With r2SCAN, we obtain for intermetallic Au3Ag4In2 [No. 12] a near-Fermi-level density of states (DOS, window half-width ≈ 0.2 eV) of 0.291 states/eV per atom, an arithmetic mean of the Voigt and Reuss shear moduli of 22.73 GPa, an E_VRH of 63.69 GPa, a VRH Poisson's ratio of 0.401, a polycrystalline longitudinal elastic wave velocity vl of 3.297 km/s and a vt (polycrystal) of 1.340 km/s.
Calculations on V4S5Se2Te [P3m1] with LDA yield a near-Fermi-level density of states (DOS, window half-width ≈ 0.4 eV) of 0.652 states/eV per atom, a spin polarization around the Fermi energy of -11.98 % and a maximum spin magnetic moment on a single atom of 0.821 μ_B.
With r2SCAN+rVV10, we obtain for Pt2Zr2Se5Te3 [No. 6] (uniaxial [100] strain of +1.6%) a lattice constant a of 6.393 Å, a length of lattice vector b of 3.816 Å, a unit-cell edge length c of 12.53 Å, a mass per unit volume of 7.341 g/cc, a mean nearest-neighbour distance of 2.608 Å and a distance from selenium to the closest atom in its first coordination shell of 2.538 Å.
With PET-OMAD-S (machine-learned potential), we obtain for ZnCu2GeTe4 [No. 121] an atomic volume of 27 Å^3/atom.
With r2SCAN, we obtain for Zn5S2SeTe2 [C2/m] a ΔEf of -0.4 eV/atom.
Experimentally, AsNS2F6 (C2/m) has a = 9.554, b = 6.597, c = 5.302 Å (single crystal, 293 K, single-crystal X-ray diffraction, on the paper's own axes). Experimentally, AsNS2F6 (monoclinic, C2/m) at ambient pressure has a density of 2.66 g/cm³ (single crystal, 293 K, X-ray density, X-ray diffraction). With HSE06+D3, we obtain for AsNS2F6 [No. 12] (at 2 gigapascals) a lattice constant a of 9.257 Å, a length of lattice vector b of 6.248 Å, a unit-cell edge length c of 5.102 Å, a mass per unit volume of 3.005 g/cc, a mean nearest-neighbour distance of 1.658 Å and a distance from arsenic to the closest atom in its first coordination shell of 1.735 Å.
With r2SCAN, we obtain for Pu4As3P [No. 221] (biaxially strained by +1.5% in the (001) plane, cell otherwise fixed) a mean in-plane stress σ∥ (positive = tensile) of 2.825 GPa.
Calculations on Cd3MnMg4S4Te4 [No. 8] (uniaxial [010] strain of +3%) with PBEsol yield a total magnetic moment per atom of 0.3 μB/atom.
Calculations on Sb2InSn [No. 123] (biaxially strained by -3% in the (001) plane, cell otherwise fixed) with r2SCAN yield a mean nearest-neighbour distance of 2.959 Å, a distance from indium to the closest atom in its first coordination shell of 2.959 Å and a distance from In to its farthest first-shell neighbor of 3.064 Å.
Calculations on intermetallic Co2Pd2Cu [No. 107] with PBEsol+DMFT yield a theoretical energy band gap of 0.0 eV.
Calculations on Nb2PdS4 (niobium palladium sulfide) [No. 12] with PBEsol (remark: without LO-TO splitting) yield an ω_max(Γ) of 397 1/cm.
Calculations on intermetallic Pt3Fe3Cu2 [No. 65] (cell parameters taken from Ni3Fe3Cu2) with PBEsol+DMFT yield a highest long-lived on-site d-electron moment in the paramagnetic (PM) phase of 2.192 μ_B and an instantaneous d-shell moment (maximum over sites) of 2.529 μ_B.
With PBEsol, we obtain for Zr5TaSi4 (zirconium tantalum silicide) [No. 83] a near-Fermi-level density of states (DOS, window half-width ≈ 0.2 eV) of 0.625 states/eV per atom.
When unstrained C6H6 (P21/c) is measured, the volume is 8.58 Å³/atom (296 K, diffraction). Calculations on monoclinic benzene (C6H6) (ε_biax = -1.5% in the (001) plane) with HSE06+D3 yield an atomic volume of 9 Å^3/atom.
Calculations on intermetallic Zr2AgAuZn4 [No. 38] with SOGGA yield an atomic volume of 16 Å^3/atom.
With PET-OMat-S (machine-learned potential), we obtain for TiRu6Si5 (titanium ruthenium silicide) [No. 65] an atomic volume of 13 Å^3/atom.